1. Al1 B2 Cr1 O6 (space group R-3): r2SCAN+U shear modulus 139.7 GPa, tensile modulus 346 GPa
2. Se3 Ta1 Tl1 (space group Cmc21): r2SCAN+rVV10 theoretical VBM–CBM gap 0.00 eV
3. Gd3AlC (space group Pm-3m): r2SCAN shear modulus 58 GPa, tensile modulus 139 GPa
4. potassium manganese chloride (space group I4/mcm): r2SCAN+U+rVV10 fit to orders, Monte Carlo Néel temperature TN from a fit to the energies of magnetic orderings 96 K [measured: KMnCl3 (Pnma): Néel temperature 100 K (roughly)]
5. Co1 Ge1 Mg1 (space group Imma): r2SCAN volume 14.4 Å³/atom
6. Cu2 La2 Tl1 (space group P4/mbm): r2SCAN ρ 8.26 g/cc, energy relative to competing phases 20 meV/atom, cohesive energy (E_coh) 3.86 eV per atom, D(EF) 0.69 per eV per atom
7. Cl3 K1 Ti1 (space group Pnma): r2SCAN+rVV10 ρ 2.59 g/cc, energy relative to competing phases -1 meV/atom, cohesive energy (E_coh) 4.01 eV per atom
8. Ca2 Cd1 Pd2 (space group Immm): r2SCAN ρ 5.95 g/cc, energy relative to competing phases -22 meV/atom, cohesive energy (E_coh) 3.36 eV per atom, D(EF) 0.40 per eV per atom
9. Ca2 Cr1 O6 Ru1 (space group R-3): r2SCAN ρ 4.96 g/cc, energy relative to competing phases 18 meV/atom, cohesive energy (E_coh) 5.52 eV per atom
10. FeOCl·H2O (space group Aem2): r2SCAN+rVV10 volume 14.7 Å³/atom
11. O4 Po1 Pt1 (space group Pbcn): r2SCAN+rVV10 enthalpy of formation -0.87 eV per atom
12. Ge1 Li4 Pb1 Pd2 (space group I-42d): r2SCAN enthalpy of formation -0.51 eV per atom
13. trimanganese tetroxide (space group Cmmm): r2SCAN+U ρ 4.65 g/cc, energy relative to competing phases 110 meV/atom [measured: Mn3O4 (tetragonal, I41/amd): density 4.84 g/cm³ (298 K)]
14. CoCl2 (space group Pbcn): PBE largest atom-resolved magnetic moment 2.41 μ_B, magnetization 0.00 T, E(lowest non-FM order) − E(FM) -61 meV per magnetic atom [measured: CoCl2 (rhombohedral, R-3m): ordered moment 3.1 μB (for Co, neutron diffraction)]
15. K2TeO3 (space group Cm): HSE06 magnetic moment 0.00 Bohr magnetons per atom
16. FeNiAl2 (space group P4/mmm): r2SCAN ρ 5.95 g/cc, cohesive energy (E_coh) 4.56 eV per atom, D(EF) 0.51 per eV per atom
17. Cu1 F6 K2 Na1 (space group Fm-3m): r2SCAN volume 13.7 Å³/atom
18. I1 Mg2 N1 (space group Pna21): r2SCAN enthalpy of formation -0.92 eV per atom
19. C2 Ca1 Ni1 (space group Amm2): PBE ρ 4.02 g/cc, energy relative to competing phases -25 meV/atom, cohesive energy (E_coh) 5.77 eV per atom, D(EF) 0.16 per eV per atom
20. Br1 Li1 O6 Sr2 (space group Fm-3m): r2SCAN volume 11.6 Å³/atom
21. Na2 P3 (space group Fmmm): r2SCAN ρ 2.10 g/cc, cohesive energy (E_coh) 2.89 eV per atom
22. Br3 I1 In4 (space group Pmm2): HSEsol theoretical VBM–CBM gap 1.22 eV
23. O6 Pb2 Tc1 Ti1 (space group Pc): r2SCAN, at 0 K, by one route Ps 41.3 μC/cm2
24. C1 Cr2 Ge2 Mn2 (space group I4/mmm): r2SCAN+rVV10 volume 14.0 Å³/atom